Computed values

cubic CdHg$_{3}$Te$_{4}$ (P$\bar{4}$3m, #215) | r²SCAN | frequency of the highest optical mode at Γ in the computed cell: 140.7 cm-1 | formation energy referenced to the F$\bar{4}$3m phases of CdTe and HgTe: 4.174 meV per atom
orthorhombic AlBa$_{2}$Sb (Amm2, #38), neutral Ba interstitial, 32-site supercell | PBEsol (remark: doubtful: the average over energy may be far from the value at the Fermi level itself, and can even change the other way) | D(E) averaged from about 0.4 eV below to about 0.4 eV above E$_{F}$: 0.626 states/eV per atom
orthorhombic Al$_{6}$Co$_{2}$Cu$_{3}$Rh (Cmmm, #65) | LDA (remark: doubtful) | net magnetic moment μ: 0.00 μB/atom
Cu, thin (001)-oriented layer, thickness ~7 Å, Sn replacing the outermost Cu atoms | PBE | D(E) averaged from about 0.2 eV below to about 0.2 eV above E$_{F}$: 0.283 states/eV per atom
orthorhombic Nb$_{3}$O$_{8}$V (Immm, #71) | PBEsol (remark: doubtful) | cell volume per atom: 11.2 Å³/atom
orthorhombic Ca$_{2}$O$_{4}$Pb(010) slab (Pbam, #55), film thickness 19.8 Å | PBE | computed band gap E$_{g}$: 1.53 eV; vs experiment: bulk Ca2O4Pb (orthorhombic, Pbam): band gap 2.94 eV (powder)
trigonal Ba$_{2}$GeO$_{6}$Re (P$\bar{3}$m1, #164) | rSCAN | computed band gap E$_{g}$: 0.88 eV
thortveitite-type Mg2As2O7 (C2/m), Si substituting for As, 1 in 6 | PBE | net spin magnetic moment per cell: 1 Bohr magnetons | maximum site-projected spin moment: 0.320 Bohr magnetons
monoclinic Al$_{3}$AsGaP$_{3}$ (Cm, #8), at a (001) biaxial strain of -1%, indices referred to the ordered structure's axes | HSE06 | computed largest gap near E$_{F}$: 2.031 eV | computed occupied-unoccupied gap: 2.031 eV
CrPtSb$_{2}$, thin (10$\bar{1}$0)-oriented layer, thickness ~7 Å, As replacing the outermost Sb atoms | LDA | workfunction: 5.00 eV
NaCl-type SeSn(110) slab, film thickness 8.4 Å | HSE06 | CBM depth below vacuum: 3.64 eV; vs experiment: SeSn (orthorhombic (GeS-type, Pnma)): electron affinity 4.03 eV ((100) face, photoemission plus optical absorption)
PSi, As on the P site (site 2 of 3) in a sheet, 1/18 substitution | PBE0@PBE (remark: doubtful) | CBM depth below vacuum: 3.23 eV
antifluorite Mg$_{2}$Pb(110) slab, film thickness 14.7 Å | r²SCAN | CBM depth below vacuum: 3.70 eV
InGa3SbP3 (R3m) | WC | computed band gap E$_{g}$: 0.27 eV
TiMoC2 (R-3m), neutral Mo vacancy, 28-atom cell, from the pure elements | PET-OMat-S (machine-learned potential) | E$_{form}$: 3.74 eV
hexagonal CdSe(10$\bar{1}$0) slab, film thickness 14.9 Å | PBEsol | computed smallest direct gap: 1.003 eV; vs experiment: bulk CdSe (P63mc): band gap 1.7 eV (300 K)
rhombohedral AgNa$_{3}$O (R$\bar{3}$m, #166), Hg on the Ag site, 1/7 substitution | PBEsol | computed largest gap near E$_{F}$: 0.307 eV | computed occupied-unoccupied gap: 0.000 eV
monoclinic LuO$_{4}$Ta(001) slab (P2/c, #13), film thickness 10.5 Å | PBE | CBM depth below vacuum: 3.05 eV
Ga$_{2}$S$_{4}$Zn, Cu on the Zn site in a sheet, 1/4 substitution | PBEsol | substitution energy: 1.20 eV
monoclinic BaO$_{3}$Se(010) slab (P2$_{1}$/m, #11), film thickness 5.6 Å | PBEsol | average nearest-neighbor distance: 1.882 angstrom | extent of the slab's atomic coordinates along the surface normal: 4.611 angstrom | shortest interatomic distance d$_{min}$: 1.695 angstrom
hexagonal Br$_{3}$CdCs, Sb on the Cd site, 1/6 substitution | PBE+D3(BJ) (remark: doubtful: the moment doesn't fit the electron count, so bands are partly filled on this k-mesh) | computed largest gap near E$_{F}$: 3.026 eV | computed occupied-unoccupied gap: 0.000 eV; vs experiment: undoped Br3CdCs (P63/mmc): optical gap 4.1 eV (experimental value quoted from earlier work)
cubic Ho$_{3}$N$_{4}$Y (Pm$\bar{3}$m, #221) | HSEsol | net magnetic moment μ: 1.50 μB/atom
TiTaSi4 (Amm2), neutral Ti vacancy, 30-atom cell | PBE | D(E) averaged from about 0.4 eV below to about 0.4 eV above E$_{F}$: 0.322 states/eV per atom
tetragonal CaLi$_{4}$N$_{2}$ (I4$_{1}$/amd, #141) | MACE-MPA-0+D3(BJ) (machine-learned potential) | cell volume per atom: 12.2 Å³/atom